Simulation summary

compound, symmetry, system, lab value, theory, calculated energy gap [eV]
hexagonal Ag₆GaSb, P6̄m2, -, -, GGA-PBE, 0.00
monoclinic MgMnS₂, C2/m, -, -, GGA-PBE, 0.83
trigonal GaIn₂N₃, P3̄m1, in the unit cell of AlIn₂N₃, -, PBE0@PBE, 2.07
TaSe₂, -, "two-dimensional structure, uniaxial strain of +1% in the sheet plane, transverse to the shortest primitive vector", -, GGA-PBE, 0.00
KRbMn2O3, R-3m, at 3 GPa, -, LDA, 0.00
tetragonal K₂SbNbO₆, P4/mmm, -, -, HSE06@PBE, 2.24
W₂Se₃Te, -, two-dimensional structure, -, LDA, 1.44
hexagonal MoSSe, P6̄m2, +1% biaxial strain parallel to (0001), "MoSSe (P3m1): optical gap = 1.68 eV (film, 1 layer, photoluminescence)", HSE06@PBE, 1.01
GaAlN2, P3m1, -, -, PBE0, 4.94
tetragonal InGaY₂N₄, P4̄2m, -, -, AM05, 0.44
trigonal In₂Ga₂SSe₃, P3m1, "-3% biaxial strain in (0001), no Poisson relaxation", -, vdW-DF, 1.11
trigonal Na₆S₅O, P3, uniaxially strained by +2% along [11̄00], -, r²SCAN, 1.33